DFT results

Q: What does HSEsol+SOC give for Sn4Cd2La3 (C2/m)?
A: The volume per atom is 27.8 Å^3/atom.

Task: estimate the rVV10 result for C26H16 (P-1) (at 1.5 GPa) (remark: doubtful: the cell isn't fully relaxed).
Answer: lowest zone-center optical phonon frequency (negative if imaginary) 56.64 cm-1

Task: estimate the PBEsol result for IrPb2O4 (I4/mmm).
Answer: volume per atom 13.9 Å^3/atom

Q: What does LDA give for AlSeCl (Pmmn) (at 1.5 GPa)?
A: The calculated direct gap E_g,dir is 1.308 eV.

Task: estimate the HSE06 result for Sr4Zr3O10 (I4/mmm).
Answer: calculated direct gap E_g,dir 5.126 eV

Q: What does r2SCAN give for AlInP2 (P-4m2)?
A: The calculated direct gap E_g,dir is 2.124 eV.
In the lab, Al0.5In0.5P (alloy, F-43m) shows a smallest direct gap of 2.61 eV (film, 6e+17 carriers per cm³, p-type cladding layer in laser structure, photoreflectance).

Q: What does SevenNet-l3i5 (machine-learned potential) give for AlRe5 (Cmmm)?
A: The E_f is 0.00 eV atom⁻¹.

Q: What does BEEF-vdW give for NpAsTe (P4/nmm) (+2% uniaxial strain along [001])?
A: The net magnetization is 1.22 μB per atom.

Q: What does HSE06 give for Rb2PdH6 (Fm-3m) (-0.5% biaxial strain in the (001) plane)?
A: The calculated band gap is 4.52 eV.

Task: estimate the MACE-MPA-0 (machine-learned potential) result for MgCaO4 (P21/c) (P-1 order with 67% unlike pairs).
Answer: energy relative to the P21/c ordering 0.001 meV per atom

Q: What does MS2 give for Sn2Ir (Fm-3m)?
A: The volume per atom is 21.1 Å^3/atom.
In the lab, it shows a volume of 21.22 Å³/atom (diffraction).

Q: What does r2SCAN give for Al2B4NAs5 (Cm)?
A: The density ρ is 4.452 g/cm^3, the nearest-neighbor distance averaged over all atoms is 1.964 Å, the a-axis lattice constant is 13.20 Å, the unit-cell parameter b is 3.442 Å, the c is 8.308 Å and the β angle of the conventional unit cell is 106.3 deg.

Q: What does PBEsol give for Ge7Si2C (R3m) (at 12 GPa)?
A: The volume per atom is 17.7 Å^3/atom.

Q: What does r²SCAN+D3(BJ) give for MgAg2HfSe4 (I-4)?
A: The directionally averaged hole effective mass (harmonic mean) is 1.151 m_0.

Q: What does r²SCAN+D3(BJ) give for C26H26S2 (P-1) (at 1 GPa)?
A: The longest C bond length in the first coordination shell is 1.497 Å and the ΔV/V_0 is -7.152 %.

Q: What does r2SCAN give for Pd3Pt3Ge8 (P2/m)?
A: The volume per atom is 17.5 Å^3/atom.

Task: estimate the PBEsol result for Ti2SnSrO6 (R3).
Answer: volume per atom 13.9 Å^3/atom

Task: estimate the r²SCAN+D3(BJ) result for GaSF (P3m1) (at 2 GPa).
Answer: directionally averaged hole effective mass (harmonic mean) 1.723 m_0

Task: estimate the PBEsol result for In2CuMnS4 (Fmm2).
Answer: calculated band gap 0.00 eV

Q: What does BEEF-vdW give for C18H14O2Se2 (P-1) (at 4 GPa)?
A: The calculated band gap is 0.55 eV.

Task: estimate the HSE06+D3 result for SeS (P1) (at 6 GPa).
Answer: a-axis lattice constant 3.879 Å, unit-cell parameter b 3.926 Å, c 9.362 Å, density ρ 4.422 g/cm^3, nearest-neighbor distance averaged over all atoms 2.157 Å and shortest Se–neighbor distance in the first coordination shell 2.216 Å
Experimentally, SeS (phase not stated) at ambient pressure has a density of 3.29 g/cm³.

Q: What does LDA give for Mg2Cd2HgTe5 (Cm) (-1% biaxial strain in the (001) plane)?
A: The CBM effective mass is 0.08 m_0.

Task: estimate the MEAM (force field) result for δ-Al3Pd2 (-1% uniaxial strain along [1-100]).
Answer: energy relative to the unstrained structure 0.460 meV per atom and uniaxial stress (tension positive) -0.985 GPa

Task: estimate the BEEF-vdW result for SiSn (I-4) (+1.6% biaxial strain in the (001) plane) (remark: doubtful: the gap is so narrow that the bands may be inverted).
Answer: directionally averaged hole effective mass (harmonic mean) 0.051 m_0

Task: estimate the HSE06 result for TlSbSeTe (R3m).
Answer: volume per atom 31.5 Å^3/atom

Q: What does r2SCAN give for LaRuC2 (Cmcm)?
A: The mean density of states in a window of roughly ±0.2 eV centred on E_F is 0.518 states/eV per atom.

Q: What does MACE-MPA-0 (machine-learned potential) give for In4Ti7 (R-3m)?
A: The volume per atom is 19.3 Å^3/atom.

Task: estimate the r2SCAN result for Rb2KCs3O6 (Imm2).
Answer: directionally averaged hole effective mass (harmonic mean) 1.983 m_0

Q: What does rev-vdW-DF2 give for ZnRh4Sc2Ge (R-3m)?
A: The mean density of states in a window of roughly ±0.2 eV centred on E_F is 0.147 states/eV per atom.

Q: What does PBEsol give for Mn3Co2Ni7 (Pmmm) (at 12 GPa)?
A: The volume per atom is 10.1 Å^3/atom.

Q: What does LAK give for ScSbS (P4/nmm)?
A: The volume per atom is 22.5 Å^3/atom.

Q: What does r2SCAN give for Ni2In-type SrF2 (P63/mmc) (at 3 GPa)?
A: The threshold energy for strong absorption (10 per micrometer) is 8.408 eV, the optical reflectivity at a wavelength of 589 nm is 4.911 %, the n(589 nm) is 1.569, the k (589 nm) is 0.000, the n(193 nm) is 1.696 and the k (193 nm) is 0.000.
In the lab, SrF2 (Fm-3m) at ambient pressure shows a refractive index of 1.435 (powder, at 589 nm, grain immersion in white light).